PtNiGe (Pmmn), (100) slab, 5.6 Å thin film / vdW-DF-C09 / work function 4.88 eV
PtCu2 (P21/m), (100) surface, 8.9 Å film / LDA / work function 5.62 eV
Sc₂GaAl₃N₆ (Cm) / PBEsol / volume per atom 11.8 Å^3/atom
Sn₂ZnO₃, neutral tin on the zinc site in a sheet, cell size N_atoms = 36 / PBE (remark: doubtful) / ionization potential (IP) 5.22 eV
TaNbAsP (Pc), (010) slab, 14.3 Å thin film / PBEsol / surface energy per unit area 2.26 J/m²
SnSSe (C2/m), ultrathin sheet, layer count 3 / MACE-MPA-0+D3(BJ) (machine-learned potential) / cleavage energy E_cl 0.38 J/m²
Ge₂InSbTe₅ (P3m1), iodine substitutional on tellurium (site 3 of 5), substituted fraction x = 1/20 / r2SCAN+rVV10 / energy of substitution -0.13 eV
YIn₂N₃ (P3̄m1) / PET-MAD-S 1.6 (machine-learned potential) / E_form -0.65 eV per atom
ZrPI (P3m1) / LDA / wavenumber of the lowest-lying optical phonon at the Brillouin zone centre (negative if imaginary) 98.87 cm^-1
LaCu₂Ge₂ (I4/mmm), (100) slab, 6.4 Å thin film / PBE / surface energy per unit area 1.28 J/m²
Co₂NiSi₆ (P3̄m1), neutral cobalt on the silicon site (next to 4 Co), supercell size: 36 atoms, reference: pure elements / PBE / E_f 1.23 eV
In4P3Sb (P-43m) / r2SCAN / Poisson's ratio (Voigt–Reuss–Hill average) 0.285 / empirical Vickers hardness estimate 4.601 GPa / longitudinal acoustic velocity (polycrystalline average) 4.497 km/s / transverse sound velocity v_t of the polycrystalline aggregate 2.466 km/s / Debye temperature derived from elastic moduli 269.8 K
MgTaNbO₆ (P4̄2₁m), (100) slab, 9.5 Å thin film / r2SCAN / calculated direct gap E_g,dir 3.302 eV
Mg₂GeSiN₄ (P2₁), bismuth substitutional on magnesium (site 1 of 2), substituted fraction x = 1/8 / HSE06@PBE / calculated largest spacing between adjacent energy levels near the Fermi level 1.346 eV / calculated energy gap between occupied and unoccupied states 0.993 eV / total spin moment per cell 1 μB / max. atomic spin moment m_s 0.237 μB
ZrTiSi₂ (P2₁/m), (010) slab, 7.3 Å thin film / LDA / calculated electronic band gap 0.00 eV
As₂SeS₂, ultrathin sheet / PBE / CBM depth below vacuum 3.73 eV
Fe₂PtPd (Pmmm), (110) slab, 6.5 Å thin film / PBEsol / net magnetization 1.72 μB/atom
HfZrN₂O (Cm) / LDA / calculated largest spacing between adjacent energy levels near the Fermi level 1.693 eV / calculated energy gap between occupied and unoccupied states 1.693 eV
phenacite-type trigermanium tetranitride, (0001) slab, 4.7 Å thin film / LDA / CBM depth below vacuum 6.09 eV
Co₃Fe₂Ni (Pmm2) / PBE / net magnetization 1.74 μB/atom
Ti₂Al₂CN (Imm2) / PET-MAD-S 1.6 (machine-learned potential) / bulk modulus K 168 GPa
wurtzite cadmium(II) telluride (P6₃mc) / Stillinger-Weber (force field) / volume per atom 34.4 Å^3/atom; vs measured: CdTe (F-43m): volume = 34.01 Å³/atom (diffraction)
ZrTi₃Mo₄Si₈ (C2), neutral carbon in an interstitial position, supercell size: 32 atoms, reference: pure elements / PBEsol / E_f 0.98 eV
boron nitride, tin substitutional on boron in a sheet, in-plane ε_xx = ε_yy = +1.6%, 1/16 substitution / PBEsol / lattice parameter along the a axis 2.544 Å / vertical distance between the top and bottom atoms 1.706 Å / mean dopant–neighbour distance over the 3 closest atoms 2.010 Å / relative change in area per atom 0.000 %
zinc thioindate, aluminum substitutional on zinc in a sheet, substituted fraction x = 1/4 / PBEsol / lattice parameter along the a axis 3.848 Å / vertical distance between the top and bottom atoms 9.515 Å / mean dopant–neighbour distance over the 3 closest atoms 2.259 Å / relative change in area per atom -0.542 %
trigonal antimony(III) iodide, lead substitutional on antimony, substituted fraction x = 1/8 / rev-vdW-DF2 / calculated largest spacing between adjacent energy levels near the Fermi level 1.995 eV / calculated energy gap between occupied and unoccupied states 0.000 eV; vs measured: undoped SbI3 (R-3): band gap = 2.2 eV
Ag₂CuSn (Pmn2₁), (100) slab, 4.6 Å thin film / PBE / work function 4.32 eV
Sc4In3N7 (P-1), O substituting for N (next to 3 In and 3 Sc), 1 in 14 / PBEsol / lattice parameter along the a axis 3.228 Å / lattice parameter b 7.207 Å / lattice parameter c 7.859 Å / mean dopant–neighbour distance over the 6 closest atoms 2.329 Å / per-atom volume change ΔV/V_0 0.025 %
MgYGa (P6̄2m) / LDA / volume per atom 21.2 Å^3/atom; vs measured: volume = 22.47 Å³/atom (293 K, diffraction)
TaNbMo2Ir4Si4 (Pm) / r2SCAN (remark: doubtful) / volume per atom 14.5 Å^3/atom
NbWMoSi₆ (I4mm), neutral niobium-site vacancy, cell size N_atoms = 36 / rSCAN / electronic DOS in a window of about ±0.4 eV centered on the Fermi energy 0.258 states/eV per atom
W₄S₅Se₃ (P3m1), nitrogen substitutional on sulfur (site 4 of 5), substituted fraction x = 1/15 / PBE+D3(BJ) / lattice parameter along the a axis 3.192 Å / lattice parameter c 24.64 Å / mean dopant–neighbour distance over the 3 closest atoms 2.027 Å / per-atom volume change ΔV/V_0 -0.952 %